Simulation summary

According to PET-OMat-S (machine-learned potential), LaCo$_{3}$Al$_{2}$ in P6/mmm has a volume per atom of 16 Å^3/atom.
According to r²SCAN, NbGeAs in P4/nmm has a volume per atom of 17 Å^3/atom.
According to GGA-PBEsol, SrPdAg$_{4}$ in P$\bar{6}$m2 has a volume per atom of 20 Å^3/atom.
At the PET-MAD-S 1.6 (machine-learned potential) level, alpha-GeTe in R3m (at 2 GPa) shows a volume per atom of 26 Å^3/atom. As measured, GeTe (Fm-3m) at ambient pressure has a volume of 27.27 Å³/atom (diffraction).
According to HSE, ZnMoO4 in P2/c (-4.5% biaxial strain in the (100) plane) has a volume per atom of 10 Å^3/atom. In experiments on unstrained ZnMoO4 (P-1), the volume is 14.27 Å³/atom (diffraction).
At the r2SCAN+D3(BJ) level, Zr2Ti2PdPt3Si4 in Fmm2 shows a volume per atom of 18 Å^3/atom.
According to r2SCAN+rVV10, Zr$_{4}$NiCu in I422 has a volume per atom of 18 Å^3/atom.
At the TPSS level, P-Ti$_{3}$AlC shows a volume per atom of 14 Å^3/atom.
According to GGA-PBEsol, Cs2SrF4 in I4/mmm (+1% biaxial strain in the (001) plane) has a volume per atom of 24 Å^3/atom.
At the OFR2 level, MgNi$_{2}$Al in Fm$\bar{3}$m shows a volume per atom of 12 Å^3/atom.
According to HSE, Ga$_{4}$BP$_{5}$ in R3m has a volume per atom of 19 Å^3/atom.
At the vdW-DF3-opt2 level, CdHgSe$_{2}$ in I$\bar{4}$2d shows a volume per atom of 29 Å^3/atom.
At the GGA-PBEsol level, Ta2ZnAl in Amm2 (+2% biaxial strain in the (001) plane) shows a volume per atom of 16 Å^3/atom.
According to optB88-vdW, HfTiSi$_{2}$ in Amm2 has a volume per atom of 16 Å^3/atom.
According to r²SCAN, MgGaAlSeS$_{2}$Te in P1 has a volume per atom of 26 Å^3/atom.
According to rVV10, HfSe$_{2}$IBr in C2 has a volume per atom of 30 Å^3/atom.
According to GGA-PBEsol, Y$_{3}$AsSe$_{2}$ in C2/m has a volume per atom of 23 Å^3/atom.
At the MN15 level, beta-BeO (-1% uniaxial strain along [110]) shows a volume per atom of 7 Å^3/atom. Experiment gives unstrained BeO (P42/mnm) a volume of 6.97 Å³/atom (diffraction).
According to HSE, SnCd$_{3}$SeTe$_{3}$ in R3m has a volume per atom of 34 Å^3/atom.
According to GFN1-xTB (tight binding), InGa$_{2}$Al$_{2}$As$_{5}$ in I$\bar{4}$m2 (+3% uniaxial strain along [110]) has a volume per atom of 24 Å^3/atom.
At the GFN1-xTB (tight binding) level, GeSi$_{6}$C in R3m (+0.8% uniaxial strain along [1-100]) shows a volume per atom of 20 Å^3/atom.
According to GGA-PBEsol, WC-type ZrSe in P-6m2 has a volume per atom of 19 Å^3/atom.
At the r²SCAN level, NbVCo$_{2}$Sb$_{2}$ in P$\bar{4}$m2 shows a volume per atom of 17 Å^3/atom.
According to GGA-PBEsol, CdAg in P4/nmm has a volume per atom of 18 Å^3/atom. Experiment gives CdAg (Pm-3m) a volume of 18.46 Å³/atom (diffraction).
According to r²SCAN, SnGe$_{6}$Si in P3m1 (at 1.5 GPa) has a volume per atom of 23 Å^3/atom.
According to TM, L10 NiPd in P4/mmm has a volume per atom of 13 Å^3/atom.
According to r²SCAN, Ga$_{3}$B$_{2}$As$_{5}$ in I$\bar{4}$m2 has a volume per atom of 19 Å^3/atom.
According to PET-MAD-S 1.6+D3(BJ) (machine-learned potential), SrOBr in C2/m has a volume per atom of 24 Å^3/atom.
According to MACE-MPA-0 (machine-learned potential), Sc$_{2}$LaBiO$_{6}$ in Cc has a volume per atom of 14 Å^3/atom.
At the PET-MAD-S 1.6 (machine-learned potential) level, Al$_{8}$NP$_{7}$ in P$\bar{4}$m2 (at 3 GPa) shows a volume per atom of 18 Å^3/atom.
According to r²SCAN, AuCuGa2O4 in P-6m2 has a volume per atom of 11 Å^3/atom.
At the HSE06+D3(BJ) level, Y$_{2}$S$_{3}$ in P$\bar{3}$m1 shows a volume per atom of 24 Å^3/atom. Measurements on Y2S3 (P21/m) find a volume of 23.57 Å³/atom (293 K, diffraction).